compound  symmetry  system  method  result  expt.
Sc$_4$C$_5$  Pbam  -  r2SCAN  net magnetic moment 0.0 μB per atom  -
Cu2HgO4  P-1  -  r²SCAN+rVV10  mean surface energy of the equilibrium shape 0.56 J/m²; share of the equilibrium shape on its main form of face 34 %; flatness of the equilibrium shape 2.164; elongation of the equilibrium shape 1.63; sphericity of the equilibrium shape 0.74; formation energy of a 5 nm particle -0.444 eV per atom  -
YNiSi  Pnma  compare: structure  LDA  volume in LDA 16.06 Å³ per atom; formation energy in LDA -0.893 eV per atom  -
Ga$_3$AlN$_4$  Pmn2$_1$  -  HSE06  theoretical least direct gap 3.82 eV; density 5.45 g/cm³; energy above competing phases 2 meV/atom  Ga3AlN4 (alloy, P63mc): band gap = 3.95 eV (film, 106 nm, 300 K, spectroscopic ellipsometry)
Zn$_5$Se$_4$S  I$\bar{4}$  -  HSE06  theoretical least direct gap 2.64 eV  ZnS0.2Se0.8 (P63mc): band gap = 2.84 eV (nanostructure, UV-vis absorption edge)
Mn12Ge4N3  P4/m  -  r2SCAN  volume 13 Å³ per atom  -
magnesium hydrogen selenite  P2$_1$/c  -  r²SCAN+U, scaled to measurement  energy of Mn²⁺'s emission from r2SCAN+U 1.60 eV  -
Ca11Al14O32  C2  -  r2SCAN  bulk modulus 98 GPa  -
V$_6$NiSi  Pm$\bar{3}$  (100) surface plane  r2SCAN  surface energy 2.6 J/m²  -
Co2AlGe2  P-3m1  -  r2SCAN  bulk modulus 153 GPa  -
orthorhombic zinc germanium nitride  -  Na$_\text{i}$  the study of a defect (r²SCAN, against HSE06's band edges)  defect's formation energy in mid-gap, under the growth that favours it 3.58 eV; interstitial's formation energy in mid-gap, from its element 2.30 eV  -
Y$_5$Ga$_3$  P6$_3$/mcm  (0001) surface plane  r2SCAN  surface energy 1.1 J/m²  -